DFT results

Q: What does DFT (r2SCAN) give for cesium zinc chloride (Cs3ZnCl5) (No. 140)?
A: The cell volume per atom is 34.6 Å3/atom.
Experiment gives it a volume of 34.39 Å³/atom (292 K, diffraction).

Q: What does r2SCAN+U give for Rh2Mo3O12 (Pbcn)?
A: The computed direct band gap is 1.70 eV.

Q: What does r2SCAN+rVV10 give for InZn3Cd3MgLiS9 (No. 6)?
A: The ρ is 4.02 g/cm³, the formation energy with respect to competing phases is 63 meV per atom and the cohesive energy (E_coh) is 3.34 eV atom⁻¹.

Task: estimate the DFT (r2SCAN) result for Ho7Pt3 (P63mc) (remark: 4f levels left out).
Answer: computed E_g 0.00 eV

Task: estimate the r2SCAN+rVV10 result for aluminum tantalum oxide (AlTaO4) (No. 12).
Answer: computed E_g 4.66 eV

Q: What does DFT (r2SCAN) give for GdBa2O3F (No. 129)?
A: The cell volume per atom is 19.1 Å3/atom.

Task: estimate the DFT (r2SCAN) result for intermetallic Ir3Ga(10-10) (No. 194).
Answer: work function Φ 5.03 eV

Q: What does hybrid DFT (HSE06) give for barium hafnium phosphide (BaHfP2) (No. 166)?
A: The ρ is 6.40 g/cm³ and the formation energy with respect to competing phases is 28 meV per atom.